compound; space group; case; method; result; observed
KRuO3; P21/c; -0.5% biaxial strain in the (001) plane; B1WC; magnetization M 0.2 μ_B/atom; -
MnB4; Immm; spins up-up-down; LDA; average volume per atom 7 Å^3/atom; MnB4 (C2/m): volume 7.33 Å³/atom (diffraction)
trigonal Cd2Hg3ZnS6 (cadmium mercury zinc sulfide); P3m1, No. 156; -; HSE06; average volume per atom 25 Å^3/atom; -
CoRh3Cu4Al8; Imm2; -0.75% biaxial strain in the (001) plane; r2SCAN; "maximum first-shell bond length around copper 2.881 angstrom; εzz (z normal to the (001) plane) 0.410 %"; -